We ran DFT-r2SCAN on Ni12GaSi3 (P4/mmm) and found that its d ln μ/d ln V of the magnetic moment μ is 1.36 and its B is 230 GPa.

We ran DFT-r2SCAN on Fe5Mn2 (No. 2) and found that its d ln μ/d ln V of the magnetic moment μ is 0.78 and its B is 121 GPa.

We ran DFT-r2SCAN on Co2Ni2Ir5 (C2/m) and found that its d ln μ/d ln V of the magnetic moment μ is 1.71 and its B is 282 GPa.

When V3WZr2 (No. 166) is calculated with DFT-r2SCAN, the d ln μ/d ln V of the magnetic moment μ is 11.0 and the B is 136 GPa.

We ran DFT-r2SCAN on LuFe4Ge2 (P42/mnm) and found that its d ln μ/d ln V of the magnetic moment μ is 0.72 and its B is 124 GPa. Experiment gives it a bulk modulus of 160 GPa (ZrFe4Si2-type, high-pressure powder x-ray diffraction).

We ran DFT-r2SCAN on AlCuMn4Se8 (No. 216) and found that its d ln μ/d ln V of the magnetic moment μ is 0.51 and its B is 71.0 GPa.

We ran DFT-r2SCAN on CoGe2Lu2 (No. 12) and found that its d ln μ/d ln V of the magnetic moment μ is 25.2 and its B is 102 GPa.

When AlMn2Ru3 (No. 65) is calculated with DFT-r2SCAN, the d ln μ/d ln V of the magnetic moment μ is 1.00 and the B is 212 GPa.

When V2MnRu3 (P4/mmm) is calculated with DFT-r2SCAN, the d ln μ/d ln V of the magnetic moment μ is 0.45 and the B is 219 GPa.

When Cr4CuMnS8 (No. 216) is calculated with DFT-r2SCAN, the d ln μ/d ln V of the magnetic moment μ is 0.44 and the B is 93.1 GPa.

We ran DFT-r2SCAN on Ba4In6Sr (No. 187) and found that its d ln μ/d ln V of the magnetic moment μ is 0.57 and its B is 28.4 GPa.

When InMgSr4 (No. 123) is calculated with DFT-r2SCAN, the d ln μ/d ln V of the magnetic moment μ is 0.86 and the B is 18.2 GPa.